[hybrid DFT (HSE06)] Sr3Al2O6 (R-3c): V/N = 15.3 Å^3/atom
[r2SCAN+U] rhombohedral Mn2NiHgO6 (No. 146): V/N = 10.6 Å^3/atom
[DFT (r2SCAN)] monoclinic Ni6FeMn3 (No. 8): V/N = 11.7 Å^3/atom
[hybrid DFT (HSE06)] monoclinic disodium dimolybdate (No. 12): V/N = 16.4 Å^3/atom
[DFT (r2SCAN)] MnAl2 (I4/mmm): V/N = 14.1 Å^3/atom
[DFT (r2SCAN)] trigonal SnPt2O6 (No. 162): V/N = 11.2 Å^3/atom
[DFT (r2SCAN)] tetragonal ordered K0.25Na0.75BaMgGaSe4 (No. 82): V/N = 27.9 Å^3/atom
[DFT-PBEsol] monoclinic argentic oxide (No. 15): V/N = 14.7 Å^3/atom; vs observed: volume = 13.33 Å³/atom (diffraction)
[DFT (r2SCAN)] hexagonal NaGeN (No. 186): V/N = 14.3 Å^3/atom
[DFT (r2SCAN)] orthorhombic Li4ON2 (No. 44): V/N = 9.3 Å^3/atom
[r2SCAN+U] monoclinic FeLaGe2O7 (No. 14): V/N = 13.0 Å^3/atom
[DFT (r2SCAN)] monoclinic Ti3Ba2O8 (No. 12): V/N = 14.4 Å^3/atom
[DFT (r2SCAN)] cubic polonium(IV) oxide (No. 205): V/N = 14.2 Å^3/atom; vs observed: PoO2 (Fm-3m): volume = 15.33 Å³/atom (diffraction)
[DFT (r2SCAN)] rhombohedral ZnCaSbH (No. 166): V/N = 21.5 Å^3/atom
[hybrid DFT (HSE06)] ScCuZnP2 (P3m1): V/N = 16.4 Å^3/atom
[DFT (r2SCAN)] rhombohedral ThBaP2 (No. 166): V/N = 30.1 Å^3/atom
[DFT (r2SCAN)] trigonal TiMg2ON2 (No. 164): V/N = 9.6 Å^3/atom
[DFT (r2SCAN)] monoclinic InCdMg5NaO8 (No. 6): V/N = 13.2 Å^3/atom
[DFT (r2SCAN)] tetragonal scheelite bismuth vanadium tetraoxide: V/N = 12.7 Å^3/atom; vs observed: BiVO4 (Pbcn): volume = 13.46 Å³/atom (diffraction)
[DFT (r2SCAN)] hexagonal InZn2 (No. 194): V/N = 18.8 Å^3/atom
[hybrid DFT (HSE06)] cubic Be3ZnSe4 (No. 215): V/N = 18.5 Å^3/atom
[r2SCAN+D4] C2H6B2F2 (P-1): V/N = 9.6 Å^3/atom
[DFT (r2SCAN)] tetragonal Co4Mn3Hf (No. 123): V/N = 12.6 Å^3/atom
[DFT (r2SCAN)] triclinic Ti4Sc7N12 (No. 1): V/N = 11.0 Å^3/atom
[DFT (r2SCAN)] trigonal B2P2O7F2 (No. 147): V/N = 10.8 Å^3/atom
[DFT (r2SCAN)] MgAl7O (P4/nmm): V/N = 15.2 Å^3/atom
[DFT (r2SCAN)] tetragonal zinc silicon nitride (No. 122): V/N = 10.2 Å^3/atom
[hybrid DFT (HSE06)] monoclinic Os2GeP2S (No. 6): V/N = 15.1 Å^3/atom
[DFT (r2SCAN)] PbGe3O8 (P-3m1): V/N = 10.8 Å^3/atom
[DFT (r2SCAN)] hexagonal AlNbTiB6 (No. 187): V/N = 8.7 Å^3/atom
[DFT (r2SCAN)] AgGa2AsS2 (P63mc): V/N = 22.0 Å^3/atom
[DFT (r2SCAN)] hexagonal ordered Zn2Ga0.5Al0.5 (No. 187): V/N = 15.5 Å^3/atom